Calculated properties

Br4 F2 Mg3 (#139), (001) biaxial strain, ε = +1.2%
functional: DFT (PBEsol)
volume per atom: 25.6 A^3/atom

As1 Ga1 In1 Sb1 (#25), (001) biaxial strain, ε = +3%
functional: LAK
volume per atom: 31.3 A^3/atom

face-centered cubic elemental rhodium
functional: DFT (PBEsol)
c44: 214.2 GPa
Poisson's ratio ν_H in the Hill approximation: 0.253
longitudinal acoustic velocity (polycrystalline average): 6.485 km/s
polycrystalline transverse sound velocity: 3.730 km/s
elastic Debye temperature θ_D: 518.7 K
lab value: C44 184 GPa (single crystal), Poisson's ratio 0.26 (fcc, 293 K), longitudinal speed of sound 6 km/s (polycrystal), transverse speed of sound 3.64 km/s (polycrystal), Debye temperature 478 K (calorimetric, low-temperature limit)

Al2 Ga1 P3 (#36), Cmc21 configuration, 56% heteroatomic pairs
functional: DFT (PBE)
crystallographic density D_x: 2.870 g cm⁻³
average nearest-neighbor distance: 2.381 Å
lattice parameter along the a axis: 3.889 Å
lattice parameter b: 20.18 Å
c-axis lattice parameter: 6.388 Å